Computed values

- fluorite-type H$_{2}$La (space group No. 225): PET-OMat-S (machine-learned potential) bulk modulus 62 GPa; vs measured: bulk modulus = 66.7 GPa (at room temperature, by high-pressure x-ray diffraction)
- Hf2TaC2N (space group P3m1): PET-OMAD-S (machine-learned potential) bulk modulus 261 GPa
- LaRu$_{4}$Si$_{4}$Y (space group No. 65): PBEsol bulk modulus 151 GPa
- L12 AuCu3 (space group Pm-3m): PBEsol bulk modulus 171 GPa; vs measured: bulk modulus = 152 GPa
- Mo$_{2}$NbTi (space group No. 65): PBEsol bulk modulus 210 GPa
- Ge$_{3}$Si (space group No. 115), uniaxial strain ∥ [001]: +3%: PBEsol bulk modulus 70 GPa
- GaAlN2 (space group R3m), -1% uniaxial strain along [1-100]: PBEsol bulk modulus 199 GPa
- CdTe: PBEsol bulk modulus 42 GPa; vs measured: bulk modulus = 43.7 GPa
- Al$_{3}$InSb$_{4}$ (space group No. 160): PET-OMAD-S (machine-learned potential) bulk modulus 49 GPa
- zinc-blende AlP, biaxial ε$_{∥}$ = +1.2%, (001) plane: PBEsol bulk modulus 83 GPa; vs measured: unstrained AlP (F-43m): bulk modulus = 95 GPa
- TiTaW2 (space group P4/mmm): r2SCAN bulk modulus 229 GPa
- Mg$_{2}$Pb (space group No. 225): PET-OMAD-S (machine-learned potential) bulk modulus 39 GPa; vs measured: bulk modulus = 38.6 GPa
- B$_{2}$NP (space group No. 115), uniaxial strain ∥ [001]: -1%: PBEsol bulk modulus 237 GPa
- NiRuSi$_{2}$Zr (space group No. 119): PBEsol bulk modulus 197 GPa
- FRb (space group No. 225), at the lattice parameters of CsF: PBEsol bulk modulus 10 GPa; vs measured: unstrained FRb (rock salt, Fm-3m): bulk modulus = 27.72 GPa (295 K, adiabatic, from single-crystal constants, ultrasonic pulse)
- OZn, biaxial ε$_{∥}$ = -1%, (0001) plane: PBEsol bulk modulus 153 GPa; vs measured: unstrained OZn (wurtzite, P63mc): bulk modulus = 143 GPa